Crystal, Symmetry, Case, Functional, Remark, Result, observed
rhombohedral CsScS2, "R3m, No. 160", "neutral missing S atom (site 1 of 2), 28-atom cell, chemical potentials of the pure elements", hybrid DFT (HSE06), doubtful: it includes the strain energy of another functional's geometry, formation energy 4.81 eV, -
cubic Ba2Sr6Au, "Fm-3m, No. 225", -, r2SCAN+SOC, doubtful, density of states within about 0.2 eV of the Fermi level 1.202 states/eV per atom, -
tetragonal TiNiAl2, "P4/mmm, No. 123", "(110) surface, d_slab = 4.0 Å", PBEsol+SOC, -, "density of states within about 0.2 eV of the Fermi level 0.545 states/eV per atom; largest spin moment on one atom 0.614 μB; largest orbital moment on one atom, in size 0.008 μB", -
tetragonal MoGe2, -, "La dopant on a Mo site, site fraction 1/9", DFT-PBEsol, -, substitution energy 2.31 eV, -
rhombohedral BeCd2ZnS4, "R3m, No. 160", "(11-20) surface, d_slab = 5.8 Å", DFT-PBEsol, -, ionization energy 6.07 eV, -
tetragonal RuCo3Si4, "P4/mmm, No. 123", -, MS1, -, density of states within about 0.4 eV of the Fermi level 0.632 states/eV per atom, -
trigonal Fe7Co2, "P-3m1, No. 164", -, PET-OMat-S (machine-learned potential), -, bulk modulus 172 GPa, -
wurtzite InN, "P6_3mc, No. 186", "Hf dopant on an In site, site fraction 1/18", PET-OMat-S (machine-learned potential), -, substitution energy -3.67 eV, -
tetragonal YScAg4, "P4/mmm, No. 123", "(101) surface, d_slab = 10.0 Å", hybrid DFT (HSE06), -, theoretical band gap 0.00 eV, -
Hf3ZrO8, Pm, -, DFT (r2SCAN), -, density 10.59 g/cm³; mean distance to the nearest neighbour 2.131 Å; lattice constant a 5.533 Å; lattice constant b 3.313 Å; lattice constant c 6.455 Å; β of the conventional cell 90.19 °, -
CrAlF6, R-3, "neutral Cu interstitial, 32-atom cell, from the pure elements", N12, doubtful: it includes the strain energy of another functional's geometry, formation energy 3.01 eV, -
rhombohedral Na5LiO6, "R32, No. 155", -, DFT-PBEsol, doubtful: the cell and its end members may not have kept one structure, energy of mixing from LiO and NaO in the P-6m2 structure 67.19 meV/atom, -
Hf2PdSi2, Immm, "(100) surface, 3.8 Å film", hybrid DFT (HSE06), doubtful: it includes the strain energy of another functional's geometry, surface energy 2.22 J/m2, -
monoclinic Mg2C3, "C2/m, No. 12", "Ge dopant on a C site (5-fold site), site fraction 1/24", hybrid DFT (HSE06), -, theoretical widest gap near the Fermi level 1.894 eV; theoretical gap between filled and empty levels 1.894 eV, -
monoclinic W5Ag2, "C2/m, No. 12", -, r2SCAN+SOC, -, density of states within about 0.2 eV of the Fermi level 0.471 states/eV per atom, -
monoclinic Ba3Zn2P4, "C2/m, No. 12", -, DFT-PBEsol, -, bulk modulus 52 GPa, -
K2SrCr2O8, R-3m, -, DFT-PBEsol, -, volume 14.7 Å³/atom, -
monoclinic In3NP2, "Cm, No. 8", "C dopant on a N site (site 2 of 2), site fraction 1/6", r2SCAN+D3(BJ)-ATM, -, theoretical gap between filled and empty levels 0.000 eV, -
TaNb2, I4/mmm, "(001) surface, 9.8 Å film", r2SCAN+SOC, -, surface energy 2.42 J/m2, -
triclinic PtTeSe4, "P-1, No. 2", "freestanding sheet, 2-layer", HSE06+D3(BJ), -, theoretical band gap 0.86 eV, -
MnPdNiGa, I-4m2, "(100) surface, 3.8 Å film", hybrid DFT (HSE06), -, theoretical band gap 0.00 eV, -
triclinic Bi3Sb3S2Te7, "P1, No. 1", "freestanding sheet, 2-layer", HSE06+D3, -, theoretical band gap 0.98 eV, -
monoclinic Hf3Rh2CuGaAl2, "Cm, No. 8", "neutral missing Hf atom (site 2 of 2), 27-atom cell, chemical potentials of the pure elements", hybrid DFT (HSE06), doubtful: it includes the strain energy of another functional's geometry, formation energy 3.79 eV, -
rhombohedral ordered Hf0.75Zr0.25SeH2, "R3m, No. 160", -, PET-OMAD-S (machine-learned potential), -, formation energy -0.84 eV/atom, -
tetragonal CsMnAs, "P4/nmm, No. 129", "Sb dopant on a Mn site, site fraction 1/8", hybrid DFT (HSE06), -, largest spin moment on one atom 4.220 μB, -
cubic Co2FeAl, "Fm-3m, No. 225", -, hybrid DFT (HSE06), "doubtful: the cells may be in different spin or electronic states, so their differences needn't come from the stated change", density of states within about 0.4 eV of the Fermi level 0.490 states/eV per atom; spin polarisation near the Fermi level -43.48 %; largest spin moment on one atom 3.173 μB, "CoFe0.5Al0.5 (Pm-3m): ordered moment = 2.68 μB (film, 10 nm, for Fe, 300 K, XMCD sum rules)"
monoclinic RbHgF2Br, "P2_1/m, No. 11", "(110) surface, d_slab = 11.7 Å", DFT (r2SCAN), -, mean distance to the nearest neighbour 2.344 Å; distance between the film's outermost nuclei 9.635 Å; shortest distance between two atoms 2.102 Å, -
orthorhombic ordered InP0.5As0.5, "Pmn2_1, No. 31", "(100) surface, d_slab = 8.5 Å", HISS, -, ionization energy 5.73 eV, -
tetragonal MgTiZn, "P4/nmm, No. 129", "Ca dopant on a Mg site, site fraction 1/8", DFT (r2SCAN), -, density of states within about 0.4 eV of the Fermi level 0.696 states/eV per atom, -
rhombohedral Cu4GaTe5, "R3m, No. 160", -, MVS, -, density of states within about 0.2 eV of the Fermi level 0.558 states/eV per atom, -
V2TaNb2C5, C2/m, "neutral H interstitial, 30-atom cell", hybrid DFT (HSE06), -, density of states within about 0.4 eV of the Fermi level 0.302 states/eV per atom, -
orthorhombic ordered AgGe0.5Si0.5Te2, "Fmm2, No. 42", "Sn dopant on a Si site, dopant: Sn, 25%", DFT-PBEsol, -, mean distance from the doped site to its 4 nearest neighbours 2.951 Å; change in volume per atom -1.434 %, -